DFT results

tetragonal Cl6 Cs2 Hg1 Pd1 (space group No. 139), (100) surface, slab thickness = 3.7 Å by HSE03 => EA 3.65 eV
orthorhombic Cd2 S4 Se1 Zn3 (space group No. 44), (010) surface, slab thickness = 7.9 Å by r2SCAN => EA 3.84 eV
Hf1 Pt1 S6 Sn1, antimony atom occupying a platinum lattice site in a sheet, on 1 of 4 sublattice sites by HSE06 => EA 5.78 eV
tetragonal Pb5 Se2 Te3 (space group No. 139), (100) surface, slab thickness = 8.9 Å by LDA => EA 4.30 eV
NdO2 (space group C2/m), (010) surface, 8.0 Å film by r2SCAN => EA 2.06 eV
hexagonal argentous fluoride (AgF) (space group No. 194), (10-10) surface, slab thickness = 13.2 Å by HSE06 (remark: doubtful) => EA 5.14 eV
hexagonal zirconium(IV) selenide (ZrSe2) (space group No. 186), 2D form, 3-layer stack by rev-vdW-DF2 (remark: doubtful) => EA 5.51 eV [experiment: ZrSe2 (P-3m1): electron affinity 5.02 eV ((001) face, photoemission threshold minus known band gap)]
rhombohedral Au1 Ga1 S2 (space group No. 166), (11-20) surface, slab thickness = 5.4 Å by r2SCAN (remark: doubtful: the cell's symmetry or starting geometry may have kept it from a lower structure) => EA 4.50 eV
monoclinic Hf2 S3 Se1 (space group No. 6), 2D form, 3-layer stack by HSE06+D3 (remark: doubtful) => EA 5.04 eV
triclinic Cu1 O6 Y3 (space group No. 2), (110) surface, slab thickness = 8.6 Å by HISS => EA 4.08 eV
CdSiN2 (space group I-42d), (110) surface, 16.9 Å film by r2SCAN => EA 3.87 eV
calcium dioxide (CaO2), thin film exposing the (001) face, ~14 Å thick, outermost Ca replaced by Mg by HISS => EA 2.11 eV
Sb2STe2 (space group P2/m), sheet, 1 layer by LDA => EA 5.01 eV
SnPS3 (space group R-3), sheet, 1 layer by LDA => EA 4.41 eV
tetragonal lanthanum orthovanadate (LaVO4) (space group No. 88), (001) surface, slab thickness = 8.9 Å by r2SCAN+SOC => EA 3.70 eV
orthorhombic zinc tin trioxide (ZnSnO3) (space group No. 30), (010) surface, slab thickness = 11.7 Å by HSE06 => EA 4.31 eV
BaV2O6 (space group P21/c), (010) surface, 10.6 Å film by LDA+U => EA 4.19 eV
SrYAuSe3 (space group P21/m), (010) surface, 6.1 Å film by r2SCAN+D3(BJ) => EA 3.26 eV
Cd1 In1 P1 Se1, thin film exposing the (11-20) face, around 8 Å in thickness, indices relative to the ordered structure's axes, outermost P exchanged for Sb by TASK => EA 2.94 eV
trigonal Cd2 Mg1 S2 Te1 (space group No. 156), (11-20) surface, slab thickness = 4.2 Å by PBEsol+D3 => EA 3.19 eV
GaAl2As2Sb (space group Imm2), (010) surface, 18.5 Å film by EV93 => EA 3.60 eV
tetragonal As2 Ga1 In1 (space group No. 115), (100) surface, slab thickness = 10.4 Å by HISS => EA 3.93 eV
CdHgZnTe3 (space group P3m1), (11-20) surface, 6.7 Å film by HSE06@PBE => EA 3.65 eV
orthorhombic Ba5 Se4 Te1 (space group No. 71), (100) surface, slab thickness = 7.0 Å by r2SCAN+D3(BJ)-ATM => EA 2.31 eV
Cs2NaTiBr6, (110) film, about 8 Å thick, with I for the outermost Br by HSE06 => EA 3.55 eV
K2Pb2Ge2O7 (space group P-3), (10-10) surface, 10.0 Å film by r2SCAN => EA 2.14 eV
trigonal Pb2 Se1 Sn1 Te2 (space group No. 156), (11-20) surface, slab thickness = 4.4 Å by optB86b-vdW => EA 3.72 eV
Cu2HfS2Se (space group C2/m), (100) surface, 9.2 Å film by WC => EA 3.82 eV
tetragonal Br2 Cl2 Cs2 Pb1 (space group No. 139), (100) surface, slab thickness = 14.0 Å by vdW-DF3-opt1 => EA 2.80 eV
In4AlPSb4 (space group Imm2), (100) surface, 8.9 Å film by WC => EA 3.73 eV
monoclinic Be1 Li1 N1 (space group No. 14), (001) surface, slab thickness = 7.1 Å by PBEsol => EA 3.73 eV
monoclinic In1 N6 Sc2 Y3 (space group No. 12), (100) surface, slab thickness = 15.0 Å by HSE12 => EA 2.14 eV